Computed values

Calculations on N2 Nb1 Ti1 (P4/mmm) with r2SCAN yield a density of states within about 0.2 eV of the Fermi level of 0.451 states/eV per atom.
With r2SCAN, we obtain for 1T-PtSe₂ (uniaxial strain ε = +2% along [0001]) a density of states within about 0.2 eV of the Fermi level of 0.188 states/eV per atom and a mean Fermi velocity of 4.372 10⁵ m/s.
With r2SCAN, we obtain for Fe1 Mn1 Ni1 Pt1 (Pmmm) (remark: not the ground state) a density of states within about 0.2 eV of the Fermi level of 0.771 states/eV per atom, a spin polarisation near the Fermi level of -51.75 % and a largest spin moment on one atom of 3.580 μB.
With LDA, we obtain for full-Heusler MnNi₂Al (uniaxial strain ε = +3% along [001]) a density of states within about 0.2 eV of the Fermi level of 0.712 states/eV per atom, a mean Fermi velocity of 3.945 10⁵ m/s, a spin polarisation near the Fermi level of -34.27 % and a largest spin moment on one atom of 3.074 μB.
Calculations on Zr2AlC MAX phase (P63/mmc) (at 3 GPa) with PBEsol yield a density of states within about 0.2 eV of the Fermi level of 0.348 states/eV per atom.
With AM05, we obtain for Ge1 Ni1 Pd1 (P3m1) (+1.6% equibiaxial strain in (0001), other strain components zero) a density of states within about 0.2 eV of the Fermi level of 0.543 states/eV per atom.
Calculations on Ga2 S3 (R-3c) (same cell size and shape as In₂S₃) with r2SCAN (remark: doubtful) yield a density of states within about 0.2 eV of the Fermi level of 0.017 states/eV per atom.
With PBE, we obtain for Zn2PCl (P-4m2) (on the lattice of Ni2PCl) a density of states within about 0.2 eV of the Fermi level of 0.332 states/eV per atom.
With PBEsol, we obtain for WC-type TaN (uniaxial strain ε = +3.6% along [0001]) a density of states within about 0.2 eV of the Fermi level of 0.034 states/eV per atom, an energy relative to the unstrained cell of 32.05 meV/atom and a uniaxial stress, positive in tension of 26.42 GPa.
With WC, we obtain for fluorite-type CoSi₂ (Fm-3m) a density of states within about 0.2 eV of the Fermi level of 0.350 states/eV per atom and a mean Fermi velocity of 7.370 10⁵ m/s.
Calculations on an atomically thin sheet of S2 Ta1 with WC yield a density of states within about 0.2 eV of the Fermi level of 0.495 states/eV per atom.
With PBE+D3, we obtain for In3Al2As4Bi (R3m) a density of states within about 0.2 eV of the Fermi level of 0.095 states/eV per atom.
Calculations on Hf1 Se4 Sn1 (Cmmm) with revTPSS yield a density of states within about 0.2 eV of the Fermi level of 0.174 states/eV per atom.
Calculations on L11 CuPt (R-3m) with LDA (remark: doubtful) yield a density of states within about 0.2 eV of the Fermi level of 0.418 states/eV per atom.
Calculations on Co1 Ge6 Ni2 (I4/mmm) with WC+SOC yield a density of states within about 0.2 eV of the Fermi level of 0.411 states/eV per atom.
Calculations on Mo1 Nb1 Ru2 (P4mm) with r2SCAN yield a density of states within about 0.2 eV of the Fermi level of 1.062 states/eV per atom and a mean Fermi velocity of 2.999 10⁵ m/s.
Calculations on Ge1 Si1 W1 (Cm) with AM05 yield a density of states within about 0.2 eV of the Fermi level of 0.142 states/eV per atom.
Calculations on Bi1 In1 Pd4 (P-6m2) (at a pressure of 8 GPa) with AM05 yield a density of states within about 0.2 eV of the Fermi level of 0.459 states/eV per atom.
Calculations on Mo1 N2 Nb1 (P-3m1) (at a pressure of 5 GPa) with PBEsol yield a density of states within about 0.2 eV of the Fermi level of 0.346 states/eV per atom.
With WC, we obtain for Co2 Ni1 Pt1 Si4 (Pm) (-1% equibiaxial strain in (001)) a density of states within about 0.2 eV of the Fermi level of 0.256 states/eV per atom.
With vdW-DF-C09, we obtain for an atomically thin sheet of Se4 V1 W1 (same cell size and shape as WMoSe₄) a density of states within about 0.2 eV of the Fermi level of 0.498 states/eV per atom, a spin polarisation near the Fermi level of -16.29 % and a largest spin moment on one atom of 0.661 μB.
With PBEsol, we obtain for Al1 Co1 Pt1 Ti1 (Pmmm) (-2.4% equibiaxial strain in (001)) a density of states within about 0.2 eV of the Fermi level of 0.798 states/eV per atom, a mean Fermi velocity of 3.100 10⁵ m/s, a spin polarisation near the Fermi level of 18.27 % and a largest spin moment on one atom of 0.774 μB.
With LDA, we obtain for L12 Fe₃Pt (Pm-3m) (uniaxial strain ε = +2% along [001]) a density of states within about 0.2 eV of the Fermi level of 1.360 states/eV per atom, a spin polarisation near the Fermi level of -15.47 % and a largest spin moment on one atom of 2.403 μB. Experiment gives unstrained Fe3Pt (Pm-3m) an ordered moment of 2.7 μB (for Fe).
With r2SCAN, we obtain for Ag3Zn3Sn2 (Pm) (+0.5% biaxial strain in the (010) plane) a density of states within about 0.2 eV of the Fermi level of 0.281 states/eV per atom.
With optB86b-vdW, we obtain for Co1 Mn1 Ni6 (P4/mmm) a density of states within about 0.2 eV of the Fermi level of 1.198 states/eV per atom, a spin polarisation near the Fermi level of -64.84 % and a largest spin moment on one atom of 3.324 μB.
With r2SCAN, we obtain for RuRhTi2 (P4/mmm) (on the lattice of RuRhAl2) a density of states within about 0.2 eV of the Fermi level of 0.656 states/eV per atom and a mean Fermi velocity of 4.472 10⁵ m/s.
Calculations on PtNi3Ge4 (Pm) (+1% biaxial strain in the (100) plane, other dimensions held) with PBE yield a density of states within about 0.2 eV of the Fermi level of 0.374 states/eV per atom, an energy relative to the unstrained cell of 2.565 meV/atom and a mean in-plane stress, positive in tension of 2.652 GPa.
With PBE, we obtain for Br1 P1 Ti2 (P-6m2) (+2% equibiaxial strain in (0001), other strain components zero) a density of states within about 0.2 eV of the Fermi level of 0.811 states/eV per atom, a mean Fermi velocity of 1.943 10⁵ m/s, an energy relative to the unstrained cell of 7.565 meV/atom and a mean in-plane stress, positive in tension of 3.459 GPa.
With LDA, we obtain for Cu1 Sn4 (Ccce) a density of states within about 0.2 eV of the Fermi level of 0.400 states/eV per atom.
Calculations on Hf2 S3 Te1 (P3m1) with PBE+D3(BJ) yield a density of states within about 0.2 eV of the Fermi level of 0.408 states/eV per atom.
With PBEsol+SOC, we obtain for L12 TiPd3 (Pm-3m) (on the lattice of TiZn3) (remark: doubtful) a density of states within about 0.2 eV of the Fermi level of 0.350 states/eV per atom and a mean Fermi velocity of 2.379 10⁵ m/s.
Calculations on ZrTiGeSi3 (C2) with r2SCAN yield a density of states within about 0.2 eV of the Fermi level of 0.335 states/eV per atom.